Calculated properties

Compound; Symmetry; experimental value; Functional; Remark; Result
Sc4AgC2I; P2/m; -; r²SCAN+rVV10; -; "maximum local magnetic moment 0.08 Bohr magnetons; spontaneous magnetization 0.07 T; magnitude of the spin polarization at the Fermi level 3 %; magnetic energy difference ΔE = E_other − E_FM (lowest-energy other order) 6 meV per magnetic atom"
intermetallic Ti₃Mo; Cmcm; -; r2SCAN; the magnetic order is undecided; "maximum local magnetic moment 0.53 Bohr magnetons; spontaneous magnetization 0.00 T; magnitude of the spin polarization at the Fermi level 0.0 %"
ilmenite NiTiO₃; R3̄; ordered moment 2.25 μB (powder, for Ni, neutron diffraction), saturation moment per atom 0.446 μB (in a saturating field, 1.5 K, pulsed-field magnetisation); r²SCAN+U; -; "maximum local magnetic moment 1.66 Bohr magnetons; spontaneous magnetization 0.00 T; magnetic energy difference ΔE = E_other − E_FM (lowest-energy other order) -2 meV per magnetic atom"
scandium molybdenum gallium carbide (ScMoGaC); P6₃mc; -; r2SCAN; the magnetic order is undecided; "maximum local magnetic moment 0.08 Bohr magnetons; spontaneous magnetization 0.02 T; magnitude of the spin polarization at the Fermi level 9 %; magnetic energy difference ΔE = E_other − E_FM (lowest-energy other order) 1 meV per magnetic atom"
intermetallic NbPdSn; F4̄3m; -; PBEsol; the magnetic order is undecided; "maximum local magnetic moment 0.30 Bohr magnetons; spontaneous magnetization 0.09 T; magnitude of the spin polarization at the Fermi level 56 %; magnetic energy difference ΔE = E_other − E_FM (lowest-energy other order) 2 meV per magnetic atom"
intermetallic YbMgBi₂; P4/nmm; -; r2SCAN; the magnetic order is undecided; "maximum local magnetic moment 0.08 Bohr magnetons; spontaneous magnetization 0.01 T; magnitude of the spin polarization at the Fermi level 70 %; magnetic energy difference ΔE = E_other − E_FM (lowest-energy other order) 0.0 meV per magnetic atom"
barium rhodium germanide (Ba₂RhGe); P4/nmm; -; r2SCAN; -; "maximum local magnetic moment 0.10 Bohr magnetons; spontaneous magnetization 0.04 T; magnitude of the spin polarization at the Fermi level 16 %; magnetic energy difference ΔE = E_other − E_FM (lowest-energy other order) 93 meV per magnetic atom"
half-Heusler TiPtSb; -; -; r²SCAN+rVV10; -; "maximum local magnetic moment 0.85 Bohr magnetons; spontaneous magnetization 0.19 T; magnitude of the spin polarization at the Fermi level 98 %; magnetic energy difference ΔE = E_other − E_FM (lowest-energy other order) 43 meV per magnetic atom"
calcium mercury telluride (Ca₂HgTe); Cmcm; -; r2SCAN; -; "maximum local magnetic moment 0.07 Bohr magnetons; spontaneous magnetization 0.05 T; magnitude of the spin polarization at the Fermi level 13 %"
potassium iron arsenide (KFe₂As₂); I4/mmm; -; r2SCAN; -; "maximum local magnetic moment 2.86 Bohr magnetons; spontaneous magnetization 0.00 T; magnitude of the spin polarization at the Fermi level 0.0 %"
terbium manganese silicide (TbMn₂Si₂); I4/mmm; ordered moment 8.9 μB (for Tb, at 4.2 K, by neutron diffraction, on a powder), saturation moment per atom 1.12 μB (ThCr2Si2 type, powder, 4.2 K, at 20 kOe, Faraday method); PBEsol; 4f moments left out; "maximum local magnetic moment 1.80 Bohr magnetons; spontaneous magnetization 0.00 T; magnitude of the spin polarization at the Fermi level 0.0 %; magnetic energy difference ΔE = E_other − E_FM (lowest-energy other order) -9 meV per magnetic atom"
intermetallic LaY₂Ga; P4/mmm; -; r2SCAN; -; "maximum local magnetic moment 0.32 Bohr magnetons; magnitude of the spin polarization at the Fermi level 15 %"
sodium indium fluoride (Na₄In₂F); Cmmm; -; r2SCAN; -; "maximum local magnetic moment 0.09 Bohr magnetons; spontaneous magnetization 0.00 T; magnitude of the spin polarization at the Fermi level 0.0 %; magnetic energy difference ΔE = E_other − E_FM (lowest-energy other order) -21 meV per magnetic atom"
potassium manganese gold arsenide (K₂MnAuAs); P4/nmm; -; r²SCAN+rVV10; -; "maximum local magnetic moment 3.96 Bohr magnetons; spontaneous magnetization 0.00 T; magnitude of the spin polarization at the Fermi level 0.0 %; magnetic energy difference ΔE = E_other − E_FM (lowest-energy other order) -368.6 meV per magnetic atom"
ordered Ta₀.₅Nb₀.₅S₂; P6̄m2; -; r²SCAN+rVV10; the magnetic order is undecided; "maximum local magnetic moment 0.44 Bohr magnetons; magnitude of the spin polarization at the Fermi level 59 %"
Cr2AlC MAX phase; P63/mmc; -; r2SCAN; -; "maximum local magnetic moment 1.32 Bohr magnetons; spontaneous magnetization 0.00 T; magnitude of the spin polarization at the Fermi level 0.0 %; magnetic energy difference ΔE = E_other − E_FM (lowest-energy other order) -75 meV per magnetic atom"